Computed values

compound; space group; case; theory; remark; work function Φ [eV]; lab value
PtSSe; -; arsenic-on-sulfur substitution in a sheet, 12.5% As; DFT-PBEsol; doubtful; 5.67; -
L12 TiZn₃; Pm-3m; (111) facet, 4.5 Å film; DFT-PBEsol; -; 4.46; -
rock-salt TiC; Fm-3m; (001) surface, 12.9 Å film; r2SCAN+rVV10; -; 4.63; work function = 3.8 eV ((001) face, experiment quoted from Oshima et al.)
InB3P2Sb2; R3m; (11-20) surface, 5.6 Å film; PBE+D3(BJ); -; 4.89; -